Computed values

Au3CdSn in P3m1, +3.6% shear strain between [11-20] and [0001]
functional: PBEsol
density of states N(E) averaged over approximately EF ± 0.2 eV: 0.287 states/eV per atom
strain energy per atom: 2.207 meV atom⁻¹
τ: 0.878 GPa

zinc-blende gallium nitride
functional: PBE+D3(BJ)
remark: without LO-TO splitting
highest Γ-point phonon frequency: 573 cm^-1
experimental value: highest zone-centre phonon = 552 cm⁻¹